Calculated properties

With DFT-r2SCAN, we obtain for a PdNiSi(11$\bar{2}$0) slab (P3m1) (film 5.9 angstroms in thickness) (remark: doubtful: it includes the strain energy of another functional's geometry) a surface energy of 1.54 J/m².
With MACE-MPA-0 (machine-learned potential), we obtain for a lanthanum nickel borocarbide(1 0 0) slab (I4/mmm) (film 5.6 angstroms in thickness) a surface energy of 1.57 J/m².
Calculations on a HfTa$_2$NbC$_4$(0 1 0) slab (C2/m) (film 4.8 angstroms in thickness) with DFT-PBEsol yield a work function of 4.00 eV.
With DFT-PBEsol, we obtain for a neutral Si vacancy in LaRu2Si2 (I4/mmm) (25-atom cell) a mean outward shift of the defect site's first shell of neighbours of -0.055 Å and a largest shift of a host atom of 0.092 Å.
Calculations on neutral $\mathrm{P_{Al}}$ in zinc-blende aluminum phosphide (F$\bar{4}$3m) (32 atoms per supercell) with DFT-PBEsol yield a mean outward shift of the defect site's first shell of neighbours of 0.022 Å and a largest shift of a host atom of 0.022 Å.
With PET-OMat-S (machine-learned potential), we obtain for Hf$_3$Zr$_3$N$_8$ (R$\bar{3}$m) a volume of 13.5 Å³ per atom.
Calculations on NaGdSSe (R3m) with SevenNet-0 (machine-learned potential) yield a bulk modulus of 38 GPa.
Calculations on TiGeSi$_2$N$_4$O$_2$ (P1) with HSE03 yield a calculated band gap of 3.87 eV.
Calculations on a w-aluminum nitride(11$\bar{2}$0) slab (film 9.4 angstroms in thickness) with SCAN yield an ionization potential of 6.09 eV. Experiment gives AlN (P63mc) an ionisation energy of 9.5 eV (air-exposed epitaxial film, unchanged after sputter and anneal, synchrotron ARUPS).
Calculations on $\mathrm{P_{C}}$ (next to 4 Si) in WSiC$_2$ (P3m1) (on 1 of 16 sublattice sites) with rev-vdW-DF2 yield a density of states within about 0.4 eV of the Fermi level of 0.313 states/eV per atom.
Calculations on Li$_3$Au (Fm$\bar{3}$m) with DFT-PBEsol yield a density of states within about 0.4 eV of the Fermi level of 0.332 states/eV per atom.
With DFT (LDA), we obtain for the (100) surface of PbCdS2 (Pmn21) (3.9 Å film) an electron affinity of 4.20 eV.
Calculations on $\mathrm{Zr_{Ta}}$ in TaNbN$_2$ (Imm2) (on 1 of 9 sublattice sites) with DFT-PBEsol (remark: doubtful) yield a net spin moment of the cell of 0.002 μB and a largest spin moment on one atom of 0.000 μB.
With DFT-PBE, we obtain for $\mathrm{Al_{In}}$ in Au$_2$InGa$_2$ (P6$_3$/mmc) (on 1 of 6 sublattice sites) a density of states within about 0.4 eV of the Fermi level of 0.351 states/eV per atom.
Calculations on a freestanding sheet of Ga$_2$TeSe (P6$_3$mc) (thickness of 4 layers) with PBE+D3 (remark: doubtful) yield an electron affinity of 3.84 eV.
With DFT-r2SCAN, we obtain for a CsCl-type iron monoaluminide(1 1 0) slab (film 8.3 angstroms in thickness) (remark: doubtful: it includes the strain energy of another functional's geometry) a surface energy of 1.53 J/m².
With DFT-PBE, we obtain for neutral $\mathrm{Sc_{In}}$ in Sc$_2$Ni$_2$In (P4/mbm) (30 atoms per supercell) (remark: doubtful: the average over energy may be far from the value at the Fermi level itself, and can even change the other way) a density of states within about 0.4 eV of the Fermi level of 0.736 states/eV per atom.
Calculations on $\mathrm{As_{Ge}}$ in platinum digermanide (Pnnm) (on 1 of 16 sublattice sites) with DFT-PBE yield a density of states within about 0.4 eV of the Fermi level of 0.344 states/eV per atom.
With DFT-PBE, we obtain for a freestanding sheet of MnFeP$_2$Te$_6$ a net moment of 0.28 μB per atom.
With DFT (LDA), we obtain for $\mathrm{O_{N}}$ (next to 2 Al and 2 Ga) in GaAl$_2$N$_3$ (P2) (on 1 of 12 sublattice sites) (remark: doubtful: it includes the strain energy of another functional's geometry) a substitution energy of -0.75 eV.
With DFT-PBEsol, we obtain for wurtzite zinc sulphide a volume of 19.2 Å³ per atom. In experiments on ZnS (P63mc), the volume is 19.81 Å³/atom (diffraction).
Calculations on neutral $\mathrm{Sn_{Ge}}$ (6-fold site) in SnGe$_2$N$_4$ (Imma) (28-atom supercell, referenced to the pure elements) with AM05 (remark: doubtful: it includes the strain energy of another functional's geometry) yield a defect formation energy of 0.29 eV.
With DFT-PBE, we obtain for BiSb (P21/m) a volume of 34.7 Å³ per atom.
Calculations on a freestanding sheet of InAlSTe$_2$ with DFT-PBEsol yield a density of states within about 0.4 eV of the Fermi level of 0.302 states/eV per atom.
With DFT-PBEsol, we obtain for a NbCu(11$\bar{2}$0) slab (P6$_3$/mmc) (film 4.0 angstroms in thickness) a density of states within about 0.2 eV of the Fermi level of 1.054 states/eV per atom.
With DFT-PBE, we obtain for Zn$_4$ZrP$_2$As$_2$ (P4/mmm) a density of states within about 0.4 eV of the Fermi level of 0.175 states/eV per atom, a shear modulus (Hill average) of 35.66 GPa, a Young's modulus (Hill average) of 92.54 GPa, an elastic constant C11 of 134.2 GPa, an elastic constant C12 of 40.23 GPa and an elastic constant C13 of 45.78 GPa.
With PW91, we obtain for neutral $\mathrm{V_{Se}}$ (4-fold site) in CsYCdSe$_3$ (Cmcm) (36-atom supercell, referenced to the pure elements) (remark: doubtful: it includes the strain energy of another functional's geometry) a defect formation energy of 2.19 eV.
With PBE+U, we obtain for a TiGe$_2$O$_6$(0 0 1) slab (C2) (film 5.9 angstroms in thickness) a calculated band gap of 2.87 eV.
With DFT (LDA), we obtain for In$_5$P$_3$As$_2$ (I$\bar{4}$m2) a calculated gap between filled and empty levels of 0.108 eV.
Calculations on Ni$_3$Zn$_2$Al (P4/mmm) with MACE-MPA-0 (machine-learned potential) yield a bulk modulus of 142 GPa.
Calculations on a Th2S3-type titanium(III) oxide(1 0 0) slab (film 7.9 angstroms in thickness) with MACE-MPA-0 (machine-learned potential) yield a surface energy of 0.43 J/m².
With MACE-MPA-0 (machine-learned potential), we obtain for TiTaAl$_6$ (C2/m) an energy of formation of -0.37 eV per atom.